Computed values

* zinc oxide: GW (G₀W₀@PBE) computed bandgap energy 1.86 eV; vs observed: band gap = 3.37 eV (wurtzite)
* hexagonal LiO (P63/mmc), -3% biaxial strain in the (11-20) plane: AM05 volume per atom 7.8 Å^3/atom; vs observed: unstrained LiO (P63/mmc): volume = 8.37 Å³/atom (diffraction)
* NbMo2 (I4/mmm): r2SCAN meta-GGA volume per atom 16.4 Å^3/atom
* Ru-Ir compound RuIr₃ (Pm3̄m): PET-OMAD-S (machine-learned potential) v_t (polycrystal) 3.601 km/s, Debye temperature (elastic) 493.5 K
* B2 RuSc (Pm3̄m): DFT (PBEsol) K_0 157 GPa
* Li₆BiSb (lithium bismuth antimonide) (Pmmn), 2/2 SL: MACE-MPA-0 (machine-learned potential) formation energy -0.59 eV atom⁻¹
* GaAlAs₂ (gallium aluminum arsenide) (P3m1), under 8 GPa: GFN1-xTB (tight binding) volume per atom 20.7 Å^3/atom
* AlB2-type titanium diboride: DFT (PBEsol) volumetric mass density 4.592 g/cm^3, mean nearest-neighbour (NN) spacing 1.949 Å, lattice parameter along the a axis 3.018 Å, lattice constant c 3.185 Å, average Ti-site bond length (12 nearest neighbors) 2.361 Å; vs observed: density = 4.5 g/cm³ (hexagonal, hP3), a = 3.026, c = 3.213 Å (AlB2 type (C32), X-ray diffraction)